Simulation summary

Measurements on Na2NiCrF7 (Imma) find a = 7.183, b = 10.224, c = 7.414 Å (diffraction, on the paper's own axes). When weberite-type Na2NiCrF7 (-1.5% (001) biaxial strain) is calculated with r2SCAN, the unit-cell edge length a is 7.033 Å, the lattice parameter b is 10.04 Å, the c-axis length is 7.470 Å, the theoretical density is 3.646 g cm⁻³, the mean nearest-neighbor separation is 1.986 Å and the minimum first-shell distance around Cr is 1.900 Å. We ran r2SCAN on ZnPbTi4N2 in P-6m2 (+1.6% (0001) biaxial strain) and found that its unit-cell edge length a is 3.148 Å, its c-axis length is 13.35 Å, its theoretical density is 7.129 g cm⁻³, its mean nearest-neighbor separation is 2.306 Å, its minimum first-shell distance around Ti is 2.101 Å and its distance from titanium to the furthest atom in its first coordination sphere is 2.106 Å. We ran PBE+U on Eu3GaSn2Sb in Cmce and found that its unit-cell edge length a is 20.40 Å, its lattice parameter b is 6.880 Å and its c-axis length is 13.57 Å. As measured, SiCl4 (phase not stated) at ambient pressure has a density of 1.9 g/cm³ (176 K). We ran HSE06+D3 on SiCl4 in I-43m (2 GPa) and found that its unit-cell edge length a is 6.538 Å, its theoretical density is 2.019 g cm⁻³, its mean nearest-neighbor separation is 2.006 Å, its minimum first-shell distance around Cl is 2.006 Å, its distance from chlorine to the furthest atom in its first coordination sphere is 2.006 Å and its relative change in volume ΔV/V0 is -23.84 %.